Computed values

MnBi2Te4, sheet; vdW-DF; E_vac − E_VBM 4.70 eV
NaBiZr2O6 in R3, +1% biaxial strain in the (10-10) plane; LDA; computed minimum direct band gap 3.306 eV
rhombohedral ScInAl2O6 in R3, no. 146, -1% biaxial strain in the (0001) plane; PET-OMAD-S (machine-learned potential); strain energy per atom 2.899 meV atom⁻¹; average in-plane stress (tensile positive) -4.685 GPa
trigonal Sn3S2Se in P-3m1, no. 164; PBE; atomic volume 25.9 Å^3/atom
tetragonal BiVO4 in P4/nbm, no. 125, +1.6% uniaxial strain along [100]; B3LYP; computed E_gap 2.65 eV
tetragonal LiAlO2 in I4_1/amd, no. 141; PBEsol; heat of formation -2.80 eV atom⁻¹; vs experimental value: LiAlO2 (P41212): formation enthalpy = -1188 kJ/mol (298.15 K, isoperibol solution calorimetry)
PbSe, sheet, +1% uniaxial strain in its plane, at right angles to a shortest lattice vector, other dimensions held; HSE06; electron affinity χ 3.05 eV
TeI, sheet, +1.5% biaxial strain in its plane; PBEsol; effective mass of electrons 0.21 m_0
monoclinic PbSi5Ge6 in Cm, no. 8; WC; atomic volume 23.2 Å^3/atom
monoclinic YNbO4 in P2/c, no. 13; PBEsol; lattice constant a 5.090 Å; b-axis lattice constant 5.396 Å; c 5.283 Å; density 5.659 g cm⁻³; mean nearest-neighbor separation 1.966 Å; β (conventional cell) 96.10 deg; vs experimental value: YNbO4 (C2/c): density = 5.52 g/cm³
InGaSe3, sheet; r2SCAN (remark: doubtful); electron affinity χ 5.70 eV
Ga5BN4P2 in P3m1; r2SCAN; DOS within ~0.4 eV of E_F 0.041 states/eV per atom